Within HSE, Rb2NaGdH6 (space group Fm-3m) is found to have an enthalpy of formation of -0.27 eV atom⁻¹.
NaCaSb (space group Pnma, #62) was studied in r²SCAN+rVV10, where its enthalpy of formation equals -0.96 eV atom⁻¹.
Within GGA-PBEsol, the (11-23) surface of LaB2C (space group R-3m) is found to have a surface energy γ of 1.42 J m-2.
Within HSE, CuTaO3 (space group R-3c, #167) is found to have a computed energy gap of 2.10 eV. When CuTaO3 (R-3c) is measured, the band gap is 2.23 eV (powder, diffuse reflectance).
Sb16Te3 (space group R-3m, #166) was studied in r²SCAN+D4, where its enthalpy of formation equals -0.03 eV atom⁻¹.
Within HSE, CaSnTe2 (space group P4/nmm, #129) is found to have a computed direct band gap of 0.71 eV and a computed band gap with SOC of 0.55 eV.
Within r²SCAN+U+rVV10, FePO4 (space group P-1, #2) is found to have a G of 33 GPa and a modulus of elasticity of 79 GPa.
Ba12Zn11PdZr2S28 (010) (space group Cm, #8) was studied in r²SCAN, where its surface energy γ equals 0.76 J m-2.
Ba2PdS2F2 (space group Cmcm, #63) was studied in r²SCAN+rVV10, where its ρ_calc equals 5.05 g/cm³, its energy relative to competing phases equals 59 meV atom⁻¹ and its atomization energy per atom equals 4.99 eV atom⁻¹.
HoPt3 (space group Pm-3m, #221) was studied in r²SCAN, where its enthalpy of formation equals -1.12 eV atom⁻¹.
Within r²SCAN+rVV10, K9Sb3H5Br (space group P1, #1) is found to have a magnetization M of 0.00 μB/atom.
CsNi12CuZn9Sb2 (space group P4/mmm) was studied in r²SCAN, where its ρ_calc equals 8.04 g/cm³, its atomization energy per atom equals 3.38 eV atom⁻¹ and its total DOS at the Fermi energy equals 0.316 per eV per atom.
TiAsTe4 (space group Cm, #8) was studied in r²SCAN+D4, where its V/N equals 27.9 Å3/atom.
Within HSE, Sr2Ta2O7 (space group Cmc21, #36) is found to have a computed energy gap of 4.56 eV. Experimentally, Sr2Ta2O7 (Cmcm) has a band gap of 4.6 eV.
Within r²SCAN+rVV10, LiMg2InTe4 (space group Pmn21, #31) (without spin polarization) is found to have a V/N of 33.1 Å3/atom.
Within r²SCAN, In4Ga5P9 (space group I-4m2, #119) is found to have a magnetization M of 0.00 μB/atom.
Within r²SCAN, Mn2Fe7Si3 (space group Cmcm, #63) is found to have a ρ_calc of 6.91 g/cm³, an energy relative to competing phases of 84 meV atom⁻¹, an atomization energy per atom of 4.60 eV atom⁻¹ and a total DOS at the Fermi energy of 0.50 per eV per atom.
Within r²SCAN, GdSn2NbV8O28 (space group P-1, #2) is found to have a V/N of 16.7 Å3/atom.
LiBaAl3N4 (space group P42/m, #84) was studied in an estimate of Ce³⁺'s light (r²SCAN+U ΔSCF and a learned potential's force constants), where its estimated Stokes shift for trivalent cerium equals 0.08 eV and its est. emission FWHM per band (Ce³⁺ doublet, 300 K) equals 124 meV.
Within r²SCAN+rVV10, K2SnCl4 (space group Cc, #9) is found to have a self-trapping energy of the electron polaron of 1.29 eV and an electron polaron level below the CBM of 2.90 eV.
CaLa2ZrO6 (112) (space group P21/c, #14) was studied in r²SCAN, where its surface energy γ equals 1.10 J m-2.
Within r²SCAN, Zr2Ir (space group I4/mcm) is found to have a bulk modulus K of 140 GPa.
Within r²SCAN, AgPdTeO6 (space group P-31c, #163) is found to have a V/N of 12.2 Å3/atom.
GaTaO4 (space group C2/m, #12) was studied in HSE, where its computed direct band gap equals 6.12 eV.
Within r²SCAN+rVV10, In6Ga6O15(AsO4)2 (space group P321) is found to have a computed energy gap of 1.43 eV.
VCu7P4 (space group P-43m, #215) was studied in r²SCAN, where its magnetization M equals 0.00 μB/atom.
Within GGA-PBEsol, Pt4BeGe2Si (space group P21) is found to have an enthalpy of formation of -0.61 eV atom⁻¹.
MnCoSi2 (space group P21, #4) was studied in r²SCAN, where its largest atomic magnetic moment equals 1.79 μ_B, its magnetic polarization J equals 0.54 T, its absolute value of the spin polarization at E_F equals 68 % and its magnetic energy difference ΔE = E_other − E_FM (lowest-energy other order) equals 17 meV per magnetic atom.
Within r²SCAN, FePtSi (space group Pnma, #62) is found to have a largest atomic magnetic moment of 2.64 μ_B, a magnetic polarization J of 0.00 T, an absolute value of the spin polarization at E_F of 0.00 % and a magnetic energy difference ΔE = E_other − E_FM (lowest-energy other order) of -17.2 meV per magnetic atom.
Within r²SCAN, NaAlS2 (space group I-42d, #122) is found to have a bulk modulus K of 39 GPa.
Hf4Ag2AlN2 (space group P63/mmc, #194) was studied in r²SCAN, where its magnetization M equals 0.00 μB/atom.
Ti3GeO8 (space group P-4m2) was studied in r²SCAN, where its computed direct band gap equals 2.78 eV.